DFT results

1. Cs5MnO4 (space group P-1): DFT-r2SCAN calculated energy gap 1.0 eV
2. half-Heusler LiCdSb: DFT-HSE06 calculated energy gap 0.7 eV
3. Ti-Ir-Zn-Al compound TiIrZnAl (space group F4̄3m): DFT-HSE06 calculated energy gap 0.7 eV
4. calcium cobalt gallium phosphide Ca₂Co₄GaP₃ (space group Amm2): DFT-r2SCAN calculated energy gap 0.0 eV
5. erbium chloride ErCl₃ (space group Cmcm): DFT-HSE06 (remark: 4f levels left out) calculated energy gap 5.0 eV
6. K2LiNbO4 (space group Pc): DFT-r2SCAN calculated energy gap 4.9 eV
7. Lu-Rh compound Lu₅Rh₃ (space group P6₃/mcm): DFT-r2SCAN calculated energy gap 0.0 eV
8. manganese thorium selenide MnThSe₃ (space group Cmcm): DFT-HSE06 calculated energy gap 1.4 eV
9. P2-type NaCoO₂: DFT-r2SCAN calculated energy gap 1.7 eV
10. rhenium cobalt boride ReCoB (space group P6̄2m): DFT-r2SCAN calculated energy gap 0.0 eV
11. rubidium potassium rhodium oxide Rb₂K₂RhO₄ (space group C2/m): DFT-r2SCAN calculated energy gap 1.2 eV
12. francium strontium antimonide FrSrSb (space group P4/nmm): r2SCANh calculated energy gap 1.8 eV
13. NaAlSi (space group P4/nmm): DFT-HSE06 calculated energy gap 0.0 eV [lab value: band gap = 0 eV (a metal, no gap)]
14. Nowotny–Juza LiZnN: DD-r2SCANH with spin-orbit coupling calculated energy gap 2.1 eV [lab value: band gap = 1.98 eV (photoacoustic spectroscopy)]
15. Li4SiO4 (space group I-42m): DFT-HSE06 calculated energy gap 7.3 eV
16. Cs2PbCl4 (space group I4/mmm): HSEsol calculated energy gap 3.2 eV
17. KH2SCl (space group Pmma): DFT-HSE06 calculated energy gap 5.7 eV
18. SrCaS2 (space group R-3m): HSE06 with spin-orbit coupling calculated energy gap 3.4 eV
19. silver aluminum telluride AgAl₃Te₅ (space group Cc): DFT-HSE06 calculated energy gap 2.2 eV
20. cesium beryllium fluoride CsBeF₃ (space group Pnma): r2SCAN0 calculated energy gap 10.2 eV
21. rhombohedral FeF3 (space group R-3c): DFT-HSE06 calculated energy gap 5.5 eV
22. lithium gold sulfide Li₃AuS₂ (space group Ibam): HSEsol calculated energy gap 2.6 eV
23. LiSrLaH6 (space group I4mm): r2SCANh calculated energy gap 2.7 eV
24. lithium chromium manganese phosphide Li₄CrMn₂P₃ (space group Cmme): DFT-r2SCAN calculated energy gap 0.3 eV